Computed values

CClN (#44) / HSE03 / calculated smallest direct gap 6.997 eV / hole eff. mass (directional harmonic avg.) 1.676 m_e
FeCoAs (#189) / PBEsol+SOC / DOS within ~0.2 eV of E_F 0.672 states/eV per atom / largest atomic spin magnetic moment 1.971 μB / largest absolute orbital contribution to an atom's magnetic moment 0.047 μB
MnV2O2F8 (#12), under an applied pressure of 1 GPa / LDA+U / total magnetic moment per atom 0.38 μB per atom
ZrIrSi (#189) / HISS / calculated band-gap energy 0.00 eV [measured: ZrIrSi (Pnma): band gap = 0 eV (a metal, no gap)]
C12H10CuN12 (#2), +1.5% (001) biaxial strain / AK13 / total magnetic moment per atom 0.03 μB per atom
MgSn3N4 (#139) / DFT (PBEsol) / DOS within ~0.2 eV of E_F 0.203 states/eV per atom
NbCr3Al2C2 (#156), -3% (0001) biaxial strain / DFT (r2SCAN) / cell volume per atom 11.4 A^3/atom
Mg3IrO6 (R-3), +2% biaxial strain in the (0001) plane / DFT (r2SCAN) / ε_⊥ (normal to the (0001) plane) -2.039 %
ZrVMo2N4 (#2) / N12 (remark: doubtful: it includes the strain energy of another functional's geometry) / E_form -0.72 eV per atom
lithium tetrachlorogallate (#82) / hybrid DFT (HSE06) / calculated smallest direct gap 6.482 eV
AlW5 (#12) / hybrid DFT (HSE06) / DOS within ~0.2 eV of E_F 0.422 states/eV per atom / Hill-averaged shear modulus G_H 138.9 GPa / polycrystalline Young's modulus (Hill) 357.1 GPa / Voigt-Reuss-Hill Poisson ratio ν_VRH 0.285 / longitudinal sound velocity v_l (polycrystalline) 5.255 km/s / polycrystalline shear wave velocity 2.880 km/s
HfTi2Cr2N5 (#160), -3.6% equibiaxial strain in (10-10), other strain components zero / hybrid DFT (HSE06) / DOS within ~0.2 eV of E_F 0.187 states/eV per atom / spin polarization near the Fermi level -34.94 % / largest atomic spin magnetic moment 2.394 μB